Calculated properties

Within r²SCAN+U, CaNiO$_6$Si$_2$ clinopyroxene is found to have a formation energy of -2.9 eV/atom. The (100) surface of monticellite (CaMgSiO4) (space group Pnma) was studied in DFT (r2SCAN), where its surface energy equals 1.2 J/m2. Within DFT (r2SCAN), cubic SrF2 (space group Fm-3m) is found to have a volume of 16 Å³/atom. In the lab, it shows a volume of 16.26 Å³/atom (diffraction). The (10$\bar{1}$1) surface plane of LiSrP (lithium strontium phosphide) (space group P6$_3$/mmc, no. 194) was studied in DFT (r2SCAN), where its surface energy equals 0.8 J/m2. Within DFT (r2SCAN), intermetallic FePt$_2$ (space group I4$_1$/amd, no. 141) is found to have a volume of 14 Å³/atom. GeSi7 (space group P-43m) was studied in r²SCAN+rVV10, where its density equals 2.75 g/cm³, its energy above competing phases equals 4 meV/atom and its cohesive energy equals 4.72 eV/atom. Within hybrid DFT (HSE06), MgSn$_2$O$_3$ (magnesium tin oxide) (space group Pnma, no. 62) is found to have a net magnetic moment of 0.0 μB/atom. a scheelite-type AgO$_4$Tc(213) slab was studied in DFT (r2SCAN), where its surface energy equals 0.3 J/m2. Within DFT (r2SCAN), LaNi4Cu (space group P-6m2) is found to have a shear modulus of 59 GPa and a Young's modulus of 156 GPa. Within hybrid DFT (HSE06), O$_9$RaSi$_4$ (space group P$\bar{6}$c2, no. 188) is found to have a calculated band gap of 6.1 eV. The (110) surface plane of LiRh$_2$As (lithium rhodium arsenide) (space group Fm$\bar{3}$m, no. 225) was studied in the study of adsorption in HSE06+D4 (starting from r²SCAN's structures), where its adsorption energy of H by HSE06+D4 equals -0.91 eV, its adsorption energy of CO by HSE06+D4 equals -2.21 eV and its adsorption energy of H less that of CO by HSE06+D4 equals 1.29 eV. Within r²SCAN+rVV10, VAs (space group P63/mmc) is found to have a formation energy of -0.7 eV/atom. InNi$_2$O$_6$Sb (space group R3, no. 146) (temperature: 300) was studied in r²SCAN+rVV10 (remark: without scattering by spins), where its lattice thermal conductivity in its best direction at 300 K by the Boltzmann equation in r2SCAN equals 14.18 W/(m K), its mean lattice thermal conductivity with one isotope of each element at 300 K by the Boltzmann equation in r2SCAN equals 14.27 W/(m K), its lattice thermal conductivity along a at 300 K by the Boltzmann equation in r2SCAN equals 14.18 W/(m K), its lattice thermal conductivity along b at 300 K by the Boltzmann equation in r2SCAN equals 14.18 W/(m K) and its lattice thermal conductivity along c at 300 K by the Boltzmann equation in r2SCAN equals 14.17 W/(m K). Ba2GeTe2Se2 (space group P21/m) was studied in r²SCAN+rVV10, where its density equals 5.32 g/cm³, its energy above competing phases equals -10 meV/atom and its cohesive energy equals 4.14 eV/atom. Within DFT (r²SCAN), MnSn$_2$O$_6$ (manganese tin oxide) (space group P4$_2$/mnm, no. 136) (start: r²SCAN) is found to have a band gap of the r2SCAN run from which G0W0 starts of 1.52 eV. Ag$_{16}$In$_{15}$OsSe$_8$Te$_{24}$ (space group P1, no. 1) was studied in r²SCAN+rVV10, where its shear modulus equals 13 GPa and its Young's modulus equals 35 GPa. Within DFT (r2SCAN), Pt15AgB16 (space group Cm) is found to have a density of 14.27 g/cm³, an energy above competing phases of 53 meV/atom, a cohesive energy of 6.00 eV/atom and a states at Fermi level of 0.14 per eV per atom. Within DFT (r2SCAN), intermetallic ScRh$_2$Sn$_2$ (space group Pmmn, no. 59) is found to have a net magnetic moment of 0.0 μB/atom. intermetallic Sc$_4$Ni$_3$Ir (space group Pmmm, no. 47) was studied in DFT (r2SCAN), where its density equals 7.16 g/cm³, its energy above competing phases equals 9 meV/atom, its cohesive energy equals 5.29 eV/atom and its states at Fermi level equals 0.59 per eV per atom. Zr$_{48}$CoSi$_{15}$ (zirconium cobalt silicide) (space group P1, no. 1) was studied in DFT (LDA), where its volume equals 19 Å³/atom. NiIn$_8$Ga$_7$Sb$_{16}$ (nickel indium gallium antimonide) (space group Fmm2, no. 42) was studied in r²SCAN+rVV10, where its shear modulus equals 22 GPa and its Young's modulus equals 59 GPa. Mn2TiTe4 (space group C2/m) was studied in r²SCAN+rVV10, where its shear modulus equals 27 GPa and its Young's modulus equals 69 GPa. Within the study of a defect in HSE06 (with r²SCAN+rVV10's lattice and size correction), the Cr$_{\mathrm{Ge}}$ defect in Ag$_2$GeTe$_4$Zn (space group I$\bar{4}$, no. 82) is found to have a defect's acceptor level by HSE06, above the valence-band top of 0.38 eV and a defect's deepest level by HSE06, from the nearer band edge of 0.38 eV. Within DFT (r2SCAN), Sn$_7$MoO$_{16}$ (tin molybdenum oxide) (space group P$\bar{1}$, no. 2) (remark: the magnetic order is undecided) is found to have a largest atomic moment of 1.10 μB, a magnetisation of 0.09 T, a size of the spin polarisation at Fermi level of 74 % and a lead of parallel spins over the best other order of 0.0 meV per magnetic atom.